Calculated properties

Cd4S3Te in P3m1 | DFT (PBEsol) | single-crystal elastic constant C44: 12.66 GPa | polycrystalline Poisson's ratio ν (Hill average): 0.372 | vL (polycrystal): 3.796 km s⁻¹ | S-wave velocity of the polycrystalline material: 1.716 km s⁻¹ | elastic-constant Debye temperature TD: 192.1 K
tetragonal BaTiO3 in P4mm | PW91 | volume: 13 Å3/atom [observed: volume = 12.86 Å³/atom (diffraction)]
orthorhombic RbScOSe in Pmm2 | MACE-MPA-0 (machine-learned potential) (remark: doubtful: it relaxed to a cell whose proportions differ from the given one's by over 8%) | frequency of the lowest Γ-point optical mode (negative values denote imaginary frequencies): 64.88 cm-1
monoclinic Cd3Zn3S5Se in Cm, +0.5% isotropic strain within the (001) plane | DFT (PBEsol) | a-axis length: 19.79 Å | b-axis length: 3.989 Å | unit-cell parameter c: 6.876 Å | crystal density: 4.763 g/cc | mean nearest-neighbour distance: 2.385 Å | d_min(Se–first shell): 2.448 Å
In3AsSb2 in I4/mmm, -1.5% biaxial strain in the (001) plane | DFT (PBE) | E_strain: 5.315 meV per atom | half-trace of the in-plane stress tensor (compression negative): -1.979 GPa
NaLiTaNbO6 in R3, -3% biaxial strain in the (11-20) plane | PET-OMAD-S (machine-learned potential) | volume: 11 Å3/atom
BiI3, free-standing 2D crystal | DFT (PBEsol) | ionization potential: 6.5 eV
MoReS2Te2, free-standing 2D crystal, -1.2% uniaxial strain along the shortest lattice vector | DFT (PBEsol) (remark: doubtful) | vacuum work function: 3.8 eV
tetragonal CdSb in P4/mmm, at the lattice parameters of InSb | SCAN (remark: doubtful) | average Fermi velocity: 10.10 10⁵ m/s
orthorhombic LaYAl2O6 in Imm2, under +3.6% shear between [001] and [100] | HSE06@PBE | calculated band gap Eg: 6.1 eV
tetragonal SrMnPb2 in I4/mmm, at the lattice parameters of SrMnSn2 | DFT (PBE) | mean nearest-neighbour distance: 3.020 Å | ⟨dNN⟩ (Pb site, 4-fold coordination): 2.959 Å
AlB2-type TaB2 in P6/mmm | PET-MAD-S 1.6 (machine-learned potential) | VRH shear modulus G: 200.2 GPa | VRH-averaged elastic modulus E: 474.2 GPa | single-crystal elastic constant C11: 501.6 GPa | single-crystal elastic constant C12: 106.1 GPa | single-crystal elastic constant C13: 158.8 GPa | single-crystal elastic constant C33: 405.2 GPa [observed: shear modulus = 228 GPa (powder), Young's modulus = 550 GPa]
tetragonal W6RhPt in P4/mmm, -2% isotropic strain within the (001) plane | DFT-LDA | calculated band gap Eg: 0.0 eV
double perovskite Ba2LaIrO6 in R-3, -1.2% isotropic strain within the (0001) plane | rSCAN | calculated band gap Eg: 0.0 eV
monoclinic In4Ga3As3Sb4 in Cm, under 1.5 GPa | r2SCAN meta-GGA | volume: 29 Å3/atom
CdZnW2O8 in P2, at 20 GPa | DFT (PBEsol) | d_max from Zn to its first coordination shell: 2.122 Å | volume change: -10.28 %
SrC2-II in C2/c, -1% uniaxial strain along [001] | DFT (PBE) | total (electronic + ionic) dielectric constant: 9
monoclinic Co2Ni2SiGe3 in Pm | AM05 (remark: doubtful: it includes the strain energy of another functional's geometry) | heat of formation: -0.4 eV/atom
orthorhombic NbW2MoSe8 in Pmm2, -1.2% [001] uniaxial strain | PBE+D3(BJ) | volume: 20 Å3/atom
bcc Ti | GFN1-xTB (tight binding) | volume: 18 Å3/atom [observed: volume = 17.68 Å³/atom (298 K, diffraction)]
rhombohedral PbZnSSe in R3m | PET-OMat-S (machine-learned potential) | compression modulus: 39 GPa
CoTiO2Br2, free-standing 2D crystal, uniaxial strain of -1% in the sheet plane, transverse to the shortest primitive vector | DFT (PBEsol) | a-axis length: 3.412 Å | b-axis length: 3.728 Å | mean nearest-neighbour distance: 2.125 Å | vertical height h between the lowest and highest atoms: 5.425 Å | d_min(Br–first shell): 2.375 Å | d_max from Br to its first coordination shell: 2.600 Å
rhombohedral Y2NiAlO6 in R-3, -2% isotropic strain within the (0001) plane | SevenNet-0 (machine-learned potential) | E_strain: 7.182 meV per atom | half-trace of the in-plane stress tensor (compression negative): -5.368 GPa
MgCNi3 in Pm-3m | r2SCAN meta-GGA | near-Fermi-level density of states (DOS, window half-width ≈ 0.2 eV): 0.841 states/eV per atom
CuGaW2O8 in P2, +3% biaxial strain in the (001) plane | HSE03 | calculated band gap Eg: 1.3 eV
tetragonal Fe2PtNi in I4/mmm | DFT (PBEsol) | crystal density: 12.52 g/cc | mean nearest-neighbour distance: 2.568 Å | a-axis length: 3.632 Å | unit-cell parameter c: 7.350 Å | ⟨dNN⟩ (Ni site, 12-fold coordination): 2.579 Å
hexagonal YH2Cl in P6/mmm | r2SCAN meta-GGA (remark: doubtful) | directionally averaged hole effective mass (harmonic mean): 0.126 m₀
K4CdAs2 in R-3m | DFT (PBEsol) | crystal density: 2.644 g/cc | mean nearest-neighbour distance: 2.978 Å | a-axis length: 5.740 Å | unit-cell parameter c: 27.65 Å | ⟨dNN⟩ (Cd site, 2-fold coordination): 2.480 Å [observed: a = 5.797, c = 27.724 Å (diffraction)]
tausonite (SrTiO3) | r2SCAN meta-GGA | electron effective mass: 0.59 m₀ [observed: electron mass = 1.5 mₑ (a cyclotron mass, at a low temperature, by quantum oscillations, on electron-doped single crystals)]
BiSb3Se3Te3, sheet | WC | calculated direct band gap: 0.903 eV
FeAl in Pm-3m | vdW-DF-cx | volume: 12 Å3/atom [observed: volume = 12.32 Å³/atom (diffraction)]
monoclinic ordered Ge0.75Si0.25 in Cm, -3% isotropic strain within the (001) plane | DFT (PBEsol) | a-axis length: 12.77 Å | b-axis length: 3.861 Å | unit-cell parameter c: 11.41 Å | crystal density: 4.797 g/cc | mean nearest-neighbour distance: 2.376 Å | d_min(Ge–first shell): 2.360 Å